formula & space group & system & functional & remark & result & observed \\
\hline
VNb$_{2}$CN$_{2}$ & Immm, no. 71 & - & MACE-MPA-0 (machine-learned potential) & - & frequency of the lowest Γ-point optical mode (negative values denote imaginary frequencies) 55.52 1/cm & - \\
rutile MgF2 & P42/mnm & at 10 GPa & r2SCAN meta-GGA & - & V/N 9.9 Å3/atom & MgF2 (P42/mnm) at ambient pressure: volume = 10.87 Å³/atom (diffraction) \\
Zn3P2 & Ia-3 & - & r2SCAN meta-GGA & - & calculated band gap E$_{g}$ 0.63 eV & Zn3P2 (tetragonal, P42/nmc): band gap = 1.5 eV (direct) \\
fluorite-type CoSi2 & Fm-3m & +1.6% biaxial strain in the (001) plane, other dimensions held & vdW-DF2 & without LO-TO splitting & highest optical phonon frequency at Γ 270 1/cm & - \\
TaNbAl$_{6}$ & C2, no. 5 & - & DFT-LDA & doubtful: it includes the strain energy of another functional's geometry & total energy with respect to the C2/m configuration with 50% unlike-atom pairs -0.068 meV/atom & - \\
GeSiO$_{4}$ & Cmmm, no. 65 & +2% biaxial strain in the (001) plane & PET-OMat-S+D3(BJ) (machine-learned potential) & - & elastic strain energy 8.378 meV/atom; mean biaxial stress (tension positive) 7.267 GPa & - \\
Cs2LiSbI6 & Fm-3m & - & WC & - & V/N 40.0 Å3/atom & - \\
Ru$_{2}$PdNiSi$_{2}$ & P-6m2, no. 187 & - & MACE-MPA-0 (machine-learned potential) & - & incompressibility 256 GPa & - \\
SrInVO$_{4}$ & I4mm, no. 107 & at 2.5 GPa & DFT (PBEsol) & - & V/N 12.6 Å3/atom & - \\
InGa$_{5}$As$_{6}$ & P3m1, no. 156 & -3% uniaxial strain along [0001] & GFN1-xTB (tight binding) & without LO-TO splitting & highest optical phonon frequency at Γ 271 1/cm & - \\
Hf$_{2}$Ta$_{2}$NbC$_{5}$ & R-3m, no. 166 & -1% biaxial strain in the (0001) plane & rSCAN & - & density of states within about 0.2 eV of the Fermi energy 0.247 states/eV per atom & - \\
AlB$_{3}$N$_{2}$P$_{2}$ & Cm, no. 8 & - & GFN1-xTB (tight binding) & - & directionally averaged hole effective mass (harmonic mean) 0.372 m_e; arithmetic mean of the Voigt and Reuss shear moduli 94.19 GPa; Young's modulus E in the Hill approximation 237.0 GPa; polycrystalline Poisson's ratio ν (Hill average) 0.258; H$_{V}$ (empirical estimate) 14.22 GPa & - \\
α-stannous oxide & P4/nmm, no. 129 & +0.8% biaxial strain in the (001) plane & PBE+D3(BJ) & - & elastic strain energy 0.969 meV/atom; mean biaxial stress (tension positive) 1.287 GPa & - \\
3C-carborundum & - & - & HSE06 hybrid DFT & - & calculated band gap E$_{g}$ 2.37 eV & band gap = 2.4 eV (cubic 3C zincblende) \\
SnGePb$_{4}$ & P3m1, no. 156 & - & DFT (PBE) & - & V/N 39.5 Å3/atom & - \\
PbSnMoO$_{6}$ & P312, no. 149 & - & SevenNet-0 (machine-learned potential) & - & elastic stiffness c44 26.09 GPa; polycrystalline Poisson's ratio ν (Hill average) 0.337; speed of sound (longitudinal, polycrystalline) 4.264 km/s; polycrystalline shear wave velocity 2.113 km/s; θ$_{D}$ from elastic constants 285.4 K & - \\
Sr$_{2}$NbSnO$_{6}$ & P4/mmm, no. 123 & - & SevenNet-0 (machine-learned potential) & - & V/N 14.0 Å3/atom & - \\
sudburyite (PdSb) & P63/mmc & +4.5% biaxial strain in the (10-10) plane & MACE-MPA-0 (machine-learned potential) & - & elastic strain energy 24.99 meV/atom; mean biaxial stress (tension positive) 3.966 GPa & - \\
Au$_{3}$InSn$_{4}$ & P-3m1, no. 164 & - & PET-MAD-S 1.6 (machine-learned potential) & - & V/N 24.6 Å3/atom & - \\
CoCuNiSn & F-43m, no. 216 & - & PET-OMat-S (machine-learned potential) & - & elastic stiffness c11 134.3 GPa; elastic stiffness c12 148.5 GPa; elastic stiffness c44 82.80 GPa & - \\
Hg$_{4}$CdSeTe$_{4}$ & I-4, no. 82 & - & SevenNet-l3i5 (machine-learned potential) & - & elastic stiffness c44 17.74 GPa; polycrystalline Poisson's ratio ν (Hill average) 0.347; speed of sound (longitudinal, polycrystalline) 2.696 km/s; polycrystalline shear wave velocity 1.306 km/s; θ$_{D}$ from elastic constants 132.8 K & - \\
ferrous selenide & - & sheet, +3% biaxial strain in its plane & DFT (PBE) & doubtful & frequency of the lowest Γ-point optical mode (negative values denote imaginary frequencies) 147.0 1/cm & - \\
GaAl$_{2}$N$_{3}$ & P3m1, no. 156 & -3% biaxial strain in the (0001) plane, other dimensions held & GLLB-SC & - & directionally averaged hole effective mass (harmonic mean) 0.707 m_e & - \\
LiNbOH$_{3}$ & P-1, no. 2 & - & r2SCAN meta-GGA & - & density of states within about 0.4 eV of the Fermi energy 0.129 states/eV per atom & - \\
rock-salt TiN & Fm-3m & - & r2SCAN meta-GGA & - & V/N 9.5 Å3/atom & volume = 9.51 Å³/atom (diffraction) \\
KLaRu2O6 & P4/mmm & - & SCAN & doubtful & maximum site-projected spin moment 0.028 μ_B & - \\
BaCaZr2O6 & P4/mmm & - & DFT (PBEsol) & - & V/N 14.2 Å3/atom & - \\
SnSiO4 & I-4 & - & DFT (PBEsol) & doubtful & directionally averaged hole effective mass (harmonic mean) 4.486 m_e & - \\
Ge$_{3}$Sn$_{3}$N$_{8}$ & R-3m, no. 166 & -1% biaxial strain in the (11-20) plane & HSE06@PBE & - & calculated smallest direct gap 1.658 eV & - \\
InAlN$_{2}$ & P3m1, no. 156 & at 4.5 GPa & B3LYP & - & calculated smallest direct gap 2.524 eV & Al0.5In0.5N (alloy, wurtzite, P63mc): optical gap = 2.56 eV (film, sputtered on sapphire, degenerate n-type 10^20-10^21 cm-3, Burstein-Moss shifted) \\
SrFeNSe2 & P4/mmm & - & DFT (PBE) & - & calculated band gap E$_{g}$ 0.00 eV & - \\
Li$_{2}$MgZrO$_{4}$ & I-4m2, no. 119 & +0.8% uniaxial strain along [001] & r2SCAN meta-GGA & - & elastic strain energy 0.186 meV/atom; uniaxial stress σ (positive in tension) 0.740 GPa & - \\